With DFT-r2SCAN, we obtain for cubic perovskite SrFeO3 (under uniaxial strain of +1.5% in the [001] direction) a net magnetic moment of 0.79 μB per atom. In the lab, unstrained SrFeO3 (Pm-3m) shows a saturation moment per atom of 0.7 μB (in a saturating field, 4 K, pulsed-field magnetization along [111]).
With RS-DDH, we obtain for Gadox (Gd2O2S) a net magnetic moment of 2.80 μB per atom.
With DFT-HSE06, we obtain for Ba2RuInO6 (Fm-3m) (ε_biax = +0.5% in the (111) plane) (remark: not the ground state) a net magnetic moment of 0.30 μB per atom.
Calculations on BaCoNiSb2 (I-4m2) with rev-vdW-DF2+SOC yield a net magnetic moment of 0.19 μB per atom.